DFT results

Compound	Space group	System	experiment	Method	Result
tetragonal Cu1 Hf2 Ir1 Ti2	P4/mmm, No. 123	-	-	r2SCAN+SOC	ΔE_f -0.4 eV per atom
Y5Mo2O12	C2/m	-	-	HSE06	magnetic moment 0.1 μB/atom
tetragonal Co1 Fe1 In1	I4mm, No. 107	-	-	LDA	uniaxial magnetocrystalline anisotropy constant K_u (positive for easy axis) -0.506 MJ/m³; atomic orbital magnetic moment (most magnetic element) 0.069 μ_B; isotropic Poisson ratio (VRH) 0.339; polycrystalline longitudinal sound velocity 4.986 km s⁻¹; v_t (polycrystal) 2.458 km s⁻¹; Debye temperature from elastic wave velocities 347.4 K
monoclinic Cs1 Gd1 S1 Se1	P2/m, No. 10	-	-	HSE06	Debye temperature from elastic wave velocities 220.4 K
rhombohedral I2 La2 Pb1	R-3m, No. 166	+0.5% biaxial strain in the (001) plane	-	vdW-DF3-opt1	theoretical direct gap E_g,dir 0.433 eV
monoclinic Al1 Cl6 In1	C2/c, No. 15	-	-	r2SCAN+D3(BJ)	m_e* 0.92 m_e
rhombohedral Cu4 In3 Sb2 Sn3	R3m, No. 160	-	-	HSE03	theoretical bandgap 0.0 eV
Lu2C	R-3m	on the lattice of Y2C	-	PBEsol	average distance from each atom to its closest neighbor 2.431 Å; Lu-site bond length averaged over the 3 nearest neighbours 2.431 Å
AgBi2S3Cl	P21/m	+2% biaxial strain in the (001) plane	AgBi2S3Cl (P21/m): a = 7.765, b = 3.999, c = 10.829 Å (X-ray diffraction, on the paper's own axes)	PBEsol	lattice parameter a 7.796 Å; b lattice parameter 4.047 Å; lattice constant c 10.45 Å; crystal density 6.805 g/cm³; average distance from each atom to its closest neighbor 2.661 Å; smallest first-neighbour distance of bismuth 2.587 Å
TiMnO3	R3c	-	TiMnO3 (R-3): volume = 10.89 Å³/atom (diffraction)	r2SCAN	mean atomic volume 11 Å³ per atom
Ti2Cu2WRu3	P4mm	-	-	PBEsol	C33 344.3 GPa; C44 110.3 GPa; isotropic Poisson ratio (VRH) 0.318; polycrystalline longitudinal sound velocity 5.685 km s⁻¹; v_t (polycrystal) 2.934 km s⁻¹; Debye temperature from elastic wave velocities 409.2 K
orthorhombic Cu1 V2	Fmmm, No. 69	+2.4% biaxial strain in the (001) plane, other dimensions held	-	SG4	theoretical bandgap 0.0 eV